We ran PBEsol on Y4Se3S (Pm-3m) and found that its mean atomic volume is 22.4 Å³ per atom.
We ran MACE-MPA-0 (machine-learned potential) on rocksalt scandium monoarsenide (Fm-3m) (-2.4% isotropic strain within the (001) plane) and found that its mean atomic volume is 19.9 Å³ per atom. Experimentally, unstrained ScAs (Fm-3m) has a volume of 20.39 Å³/atom (diffraction).
We ran PET-OMAD-S (machine-learned potential) on rhombohedral germanium(II) telluride (-3% isotropic strain within the (0001) plane) and found that its mean atomic volume is 25.5 Å³ per atom. As measured, unstrained GeTe (Fm-3m) has a volume of 27.16 Å³/atom (diffraction).
We ran optB88-vdW on BaAgAs (P63/mmc) and found that its mean atomic volume is 28.8 Å³ per atom. As measured, BaAgAs (P63/mmc) has a volume of 27.32 Å³/atom (diffraction).